Calculated properties

orthorhombic Cd2HgSTe2 (Imm2) by DFT-LDA -> heat of formation -0.34 eV per atom
orthorhombic Ti3InN (Cmmm) by DFT (PBEsol) -> bulk modulus 139 GPa
cubic ZrRhCoAl (F-43m) by DFT (r2SCAN) (remark: not the ground state) -> minimum optical phonon frequency ω_min at the Γ point (imaginary modes negative) 182.8 cm⁻¹
orthorhombic ordered Zr1.5Ti0.5PbO2 (Amm2) by hybrid DFT (HSE06) -> DOS within ~0.4 eV of EF 0.218 states/eV per atom, spin polarization ratio near the Fermi energy 7.72 %, maximum spin magnetic moment on a single atom 1.303 Bohr magnetons, Zr2PbO2–Ti2PbO2 mixing energy (I4/mmm endmembers as reference) -20.04 meV atom⁻¹
monoclinic NbWO4 (Pm) by DFT (r2SCAN) -> DOS within ~0.4 eV of EF 0.399 states/eV per atom
K2Na2MgZn3P4 (Fmm2), +3% uniaxial strain along [100] by PBEsol+U -> strain energy per atom 4.100 meV atom⁻¹, stress along the uniaxial loading direction (positive for tension) 2.110 GPa
orthorhombic LaAuSi (Pmmm), same cell size and shape as LaZnSi by OFR2 -> DOS within ~0.2 eV of EF 0.520 states/eV per atom
triclinic In2AsPSe6Te2 (P1) by DFT (PBEsol) -> atomic volume 29.2 Å³/atom
Na8SeS3 (Pm-3m) by LC-ωPBE (remark: doubtful: it includes the strain energy of another functional's geometry) -> Na2Se–Na2S mixing energy (Fm-3m endmembers as reference) 3.769 meV atom⁻¹
chalcopyrite AgAlSe2 (I-42d) by DFT (r2SCAN) -> length of lattice vector a 5.997 angstrom, c-axis lattice parameter 10.93 angstrom, density 4.947 g/cm3, avg. NN distance rNN 2.462 angstrom, average nearest-neighbor distance around Al (CN = 4) 2.395 angstrom [measured: a = 5.968, c = 10.77 Å (chalcopyrite, 298 K), density = 5.07 g/cm³ (chalcopyrite, X-ray)]
tetragonal ordered PbSe0.5Te0.5 (P4/nmm), +1.6% isotropic strain within the (001) plane by hybrid DFT (HSE06) -> calculated band gap 0.92 eV [measured: unstrained PbSe0.5Te0.5 (alloy, Fm-3m): band gap = 0.3 eV (300 K, optical gap)]
cubic Laves phase ZrCo2, +0.8% axial strain in the [001] direction by DFT (PBEsol) -> calculated band gap 0.00 eV
monoclinic HfTiCN (P2/m) by DFT-LDA -> DOS within ~0.2 eV of EF 0.301 states/eV per atom
Hf2V2W3 (R-3m) by r2SCAN+D3(BJ) -> DOS within ~0.2 eV of EF 1.079 states/eV per atom
Sn4S5 (I4/m), +2.4% biaxial strain in the (110) plane by r2SCAN+D3(BJ) -> DOS within ~0.2 eV of EF 0.398 states/eV per atom, strain energy per atom 7.756 meV atom⁻¹, direction-averaged in-plane stress σip (positive for tension) 1.975 GPa
orthorhombic Sc3Se2S (Immm), +1% axial strain in the [001] direction by DFT-LDA -> DOS within ~0.2 eV of EF 0.505 states/eV per atom, strain energy per atom 0.586 meV atom⁻¹, stress along the uniaxial loading direction (positive for tension) 1.045 GPa
orthorhombic Sc2Ga3AlN6 (Cmmm) by hybrid DFT (HSE06) -> atomic volume 9.9 Å³/atom
monoclinic ordered CuScSe0.5S0.5Te (C2) by DFT (PBEsol) (remark: without LO-TO splitting) -> maximum zone-center phonon frequency (no LO-TO splitting) 372 cm⁻¹
orthorhombic ordered Mg0.5Cd0.5Se0.75S0.25 (Pmm2) by DFT (PBEsol) -> bulk modulus 71 GPa
monoclinic Be4SiC3N8 (C2) by DFT (PBEsol) -> electron effective mass 1.21 m_0
9R-BaRuO3 (R-3m), +0.8% uniaxial strain along [0001] by r2SCAN+SOC -> DOS within ~0.4 eV of EF 0.579 states/eV per atom, strain energy per atom 0.625 meV atom⁻¹, stress along the uniaxial loading direction (positive for tension) 1.773 GPa
cubic MnCo2Al (Fm-3m) by HISS (remark: doubtful) -> minimum optical phonon frequency ω_min at the Γ point (imaginary modes negative) 185.9 cm⁻¹
monoclinic Ir3Al5 (P2/m) by DFT (PBEsol) (remark: without LO-TO splitting) -> maximum zone-center phonon frequency (no LO-TO splitting) 440 cm⁻¹
orthorhombic Ir2PtZn4 (Cmmm) by DFT (PBEsol) -> DOS within ~0.2 eV of EF 0.431 states/eV per atom, arithmetic mean of the Voigt and Reuss shear moduli 67.89 GPa, isotropic Young's modulus in the Voigt–Reuss–Hill (VRH) scheme 181.3 GPa, ν_VRH 0.335, vL (polycrystal) 4.509 km/s, speed of sound (shear waves, polycrystal) 2.246 km/s
orthorhombic mercury(II) fluoride (Pnma), +1% axial strain in the [100] direction by PET-OMAD-S+D3(BJ) (machine-learned potential) (remark: without LO-TO splitting) -> maximum zone-center phonon frequency (no LO-TO splitting) 376 cm⁻¹
tetragonal KMgP (P4/nmm) by HLE17 -> calculated band gap 2.60 eV
AgBiOSe (P4/nmm) by DFT (PBEsol) -> electron effective mass 0.15 m_0
monoclinic AsNO (Cc), same cell size and shape as PNO by DFT (r2SCAN) (remark: without LO-TO splitting) -> maximum zone-center phonon frequency (no LO-TO splitting) 1009 cm⁻¹
tetragonal Au2AgZn (P4/mmm) by PET-OMat-S (machine-learned potential) -> heat of formation -0.17 eV per atom
Sr2Cr3As2O2 (I-4m2) by HISS -> net magnetization 0.38 μ_B/atom
GaNbO4 (P21212) by DFT (r2SCAN) -> atomic volume 10.7 Å³/atom [measured: GaNbO4 (C2): volume = 12.59 Å³/atom (diffraction)]
Li2LaAlO4 (I-42m), +2.4% biaxial strain in the (110) plane by DFT (r2SCAN) -> static k value 14.4